First-principles data

PBEsol predicts that NiPt6Si (space group P4/mmm) (remark: doubtful) has a largest spin moment on one atom of 0.479 μB. When BaMnO3 (P63cm) is measured, the ordered moment is 1.31 μB (for Mn, at 1.7 K, by neutron diffraction, on a powder). PBE+U predicts that 4H-BaMnO3 (space group P63/mmc) (remark: not the ground state) has a largest spin moment on one atom of 3.012 μB. In the lab, Sr2MnGe2O7 (P-421m) shows an ordered moment of 3.99 μB (for Mn, 2.5 K, neutron powder diffraction). r2SCAN predicts that Sr2MnGe2O7 (space group P-42_1m) has a largest spin moment on one atom of 4.480 μB. revPBE gives GaVCGe (space group P3m1) (under 3 GPa) (remark: doubtful) a largest spin moment on one atom of 1.184 μB. PBE+D3(BJ) gives TiReS3Se (space group P3m1) ((0001) biaxial strain, ε = -1%) a largest spin moment on one atom of 0.270 μB, an energy relative to the unstrained cell of 2.503 meV/atom and a mean in-plane stress, positive in tension of -1.871 GPa. PBE+U predicts that Rb2Fe2ZnO4 (space group C2/c) has a largest spin moment on one atom of 3.660 μB. In the lab, MnBr2 (trigonal, P-3m1) at ambient pressure shows an ordered moment of 5 μB (for Mn, 1.35 K). rev-vdW-DF2 gives MnBr2 (space group C2/m) (under 3 GPa) a largest spin moment on one atom of 4.332 μB. PBE+U predicts that Sr3RhFeO6 (space group R-3c) has a largest spin moment on one atom of 4.210 μB. Experimentally, CoV2O4 (spinel, ferrimagnetic, Fd-3m) has an ordered moment of 3.05 μB (for Co, 5 K, neutron diffraction). PBE+U predicts that CoV2O4 (space group I4_1/amd) has a largest spin moment on one atom of 2.690 μB. PBE+U predicts that Ba2RhCrO5 (space group Fmmm) has a largest spin moment on one atom of 2.880 μB. PBEsol predicts that MgMn2Se3 (space group Cmcm) (+3% biaxial strain parallel to (001), zero out-of-plane strain) has a largest spin moment on one atom of 4.598 μB. PBE+U gives SrFe2Mn2O8 (space group R-3) a largest spin moment on one atom of 4.130 μB. revTPSS predicts that KCrAs2O7 (space group C2) (-4.5% biaxial strain in the (001) plane) (remark: doubtful: the cells may differ in a second way, such as a distortion that only some of them made, so their differences needn't come from the stated change) has a largest spin moment on one atom of 2.732 μB. PBE predicts that K2MnPI (space group Ima2) (+3% biaxial strain parallel to (100), zero out-of-plane strain) (remark: not the ground state) has a largest spin moment on one atom of 3.985 μB, an energy relative to the unstrained cell of 6.923 meV/atom and a mean in-plane stress, positive in tension of 0.981 GPa. PBE+U gives Mn3O4F2 (space group Pnnm) a largest spin moment on one atom of 3.950 μB. PBE+U gives La4TiCr2O12 (space group R-3) a largest spin moment on one atom of 2.050 μB.